Computed values

formula, space group, case, method, average volume per atom [Å³/atom], lab value
BAlNSb, "Pmm2, no. 25", at a pressure of 12 GPa, GGA-PBEsol, 13.0, -
Ba2MnSnO6, "P-3m1, no. 164", +1% axial strain in the [0001] direction, GGA-PBE, 16.0, -
Li2CoTiO4, "P2/m, no. 10", -, SevenNet-0 (machine-learned potential), 9.4, -
Au, -, -, RPBE, 18.8, "volume = 16.88 Å³/atom (293 K, diffraction)"
ordered Ga0.5Al0.5Sb, "Cm, no. 8", -, MACE-MPA-0 (machine-learned potential), 24.0, -
CuSnO2, I4mm, -, r²SCAN, 15.4, -
beta-Si3N4, -, -2.4% isotropic strain within the (0001) plane, GGA-PBEsol, 10.1, "unstrained Si3N4 (P63/m): volume = 10.39 Å³/atom (200 K, diffraction)"
HfMoPb2S4, P-6m2, +3% uniaxial strain along [1-100], rev-vdW-DF2, 22.8, -
Al3PN2, "Cmc2_1, no. 36", -1.5% axial strain in the [001] direction, CHGNet 0.3.0 (machine-learned potential), 13.2, -
NaTmO2, I41/amd, +3% biaxial strain in the (001) plane, GGA-PBE, 13.9, -
2H-PbI2, P-3m1, -2.4% biaxial strain in the (0001) plane, SevenNet-l3i5+D3(BJ) (machine-learned potential), 40.9, unstrained PbI2 (P-3m1): volume = 41.79 Å³/atom (diffraction)
tetragonal Ruddlesden-Popper Sr3Hf2O7, I4/mmm, at 1.5 GPa, MACE-MPA-0+D3(BJ) (machine-learned potential), 14.6, -